Simulation summary

Compound	Symmetry	System	Method	Remark	Result	experiment
LaTh4GaAs4	I4/m	spin-orbit: if heavy	the bands' velocities (r²SCAN, with PBEsol's spin-orbit correction)	-	unscreened plasma frequency ωp from the r²SCAN functional 3.09 eV	-
Tm19S24	C2/m	-	DFT (r2SCAN)	4f levels left out	calculated electronic band gap 0.00 eV	-
Ga1 Re1 Ru2 Sn4	P-4n2	-	DFT (r2SCAN)	-	average volume per atom 18.2 A^3/atom	-
copper diphosphide	P21/c	temperature: 600, bands: hse06, carriers: holes, doping: 19	perturbation theory (r²SCAN)	-	electronic relative permittivity εel provided to AMSET 14.5	-
Ca1 O12 Pd3 Ti4	Im-3	-	DFT (r2SCAN)	-	net magnetization 0.00 μB/atom	-
ThCu2P2	P-3m1	temperature: 300	Boltzmann equation in PET-MAD, on a structure that the potential relaxed and DFT didn't	-	average κL at room temperature (MLIP, BTE) 4.97 W/(m·K); BTE-calculated κ_latt in the direction of easiest heat flow at room temperature (ML interatomic potential) 6.65 W/(m·K); MLIP-BTE phonon thermal conductivity at room temperature, minimised over all directions 1.62 W/(m·K); ratio of largest to smallest principal lattice thermal conductivity at room temperature from the phonon Boltzmann equation with a machine-learnt potential 4.09; Tr(κL)/3 of the isotope-pure crystal at room temperature from the phonon Boltzmann equation with an ML interatomic potential 5.00 W/(m·K); mean frequency-normalised phonon linewidth at room temperature from MLIP-based Boltzmann transport 1.80 %	-
B10 Be2 Sc1 Zr5	Amm2	-	r²SCAN, from the Fermi surface	-	⟨ħω_p⟩ 4.38 eV	-
copper(I) vanadate	I-42m	-	PBEsol with ACBN0's U's	-	calculated energy gap Eg at the ACBN0 level 1.47 eV	optical gap = 1.17 eV (roughly, at an unstated temperature, by diffuse reflectance, on a powder)
Cl1 Cr1 Ga1 O4 V1	P-1	-	r²SCAN+U	-	net magnetization 0.00 μB/atom	-
As1 La1 S3	Pna21	-	r²SCANh	-	ΔHf -1.36 eV atom⁻¹	-
Ge1 Hg2 Te4	I-4	temperature: 600, bands: hse06, carriers: holes, doping: 19	strained cells' levels (r²SCAN, without spin-orbit coupling)	-	hole deformation potential Ξh 2.7 eV	-
Al1 B4 N2 Sc3	R-3m	-	DFT (r2SCAN)	-	average volume per atom 9.9 A^3/atom	-